Compound & Space group & Case & experiment & Functional & Remark & Result \\
\hline
Mg5Cu & P-62m & - & - & GGA-PBEsol & - & density of states within about 0.2 eV of the Fermi energy 0.283 states/eV per atom \\
ordered Fe$_{3}$Al$_{0.5}$In$_{1.5}$Si$_{3}$ & P1, triclinic & - & - & HSE & - & calculated density 6.932 g/cc; average nearest-neighbor distance ⟨d$_{NN}$⟩ 2.311 angstrom; lattice constant a 4.657 angstrom; cell parameter along the b axis 6.542 angstrom; unit-cell edge length c 7.660 angstrom; mean separation ⟨d⟩ between aluminum and its 13 closest neighbors 2.767 angstrom \\
SnZnYb & P6$_{3}$mc, hexagonal & (10-10) slab, 15.9 Å thick layer & - & HSE & - & vacuum work function 4.38 eV \\
Al2BPAs2 & P3m1 & - & - & DFT-LDA & doubtful: it includes the strain energy of another functional's geometry & formation energy per atom -0.11 eV per atom \\
tetragonal double perovskite TaYBa$_{2}$O$_{6}$ & - & (1 0 0) slab, 8.9 Å thick layer & bulk TaYBa2O6 (Fm-3m): band gap = 4.6 eV (powder, diffuse reflectance) & r2SCAN+D3(BJ)-ATM & - & computed band-gap energy 3.91 eV \\
VSc$_{2}$C$_{2}$ & C2/c, monoclinic & (1 1 0) slab, 9.1 Å thick layer & - & r²SCAN & - & surface energy γ 2.36 J m-2 \\
HfTi4Al2C3 & R3m & Si substituting for Al (next to 6 Al, 3 Hf and 3 Ti), 1 in 8 & - & GGA-PBEsol & - & density of states within about 0.4 eV of the Fermi energy 0.332 states/eV per atom \\
Mg2LaCd3 & Amm2 & - & - & GGA-PBEsol & - & density of states within about 0.4 eV of the Fermi energy 0.554 states/eV per atom \\
AlAuLu & P31m, trigonal & Zn substitutional on Al, 1-in-9 replacement & - & r²SCAN & - & substitutional energy 0.47 eV \\
Mo5Al & C2/m & - & - & GGA-PBEsol & - & bulk modulus B 241 GPa \\
VTi$_{3}$CN$_{3}$ & R3m, rhombohedral & B substitutional on N (site 2 of 3), 1-in-12 replacement & - & GGA-PBEsol & - & substitutional energy 2.07 eV \\
Al$_{3}$GaIn$_{3}$N$_{7}$ & Cm, monoclinic & Cd substitutional on In (site 1 of 3), 1-in-6 replacement & - & r2SCAN+rVV10 & doubtful: the moment doesn't fit the electron count, so bands are partly filled on this k-mesh & total spin magnetic moment of the cell 0.506 μ_B; largest single-site spin moment (m$_{max}$) 0.252 μ_B \\
Al$_{5}$Cu$_{4}$Co & C2/m, monoclinic & (0 1 0) slab, 8.0 Å thick layer & - & HISS & doubtful: it includes the strain energy of another functional's geometry & surface energy γ 1.63 J m-2 \\
Ga$_{5}$Cu$_{2}$Ba & Immm, orthorhombic & (0 1 0) slab, 14.2 Å thick layer & - & r²SCAN & - & surface energy γ 0.91 J m-2 \\
ordered RbAl$_{0.5}$In$_{0.5}$BiH & Pm, monoclinic & - & - & MACE-MPA-0 (machine-learned potential) & - & cell volume per atom 30.5 Å^3/atom \\
Os$_{3}$Ag$_{3}$K$_{3}$I$_{2}$Cl$_{16}$ & P1, triclinic & short dopant–dopant distance & - & HSEsol & doubtful: it includes the strain energy of another functional's geometry & pair interaction energy (negative = attractive) -0.078 eV \\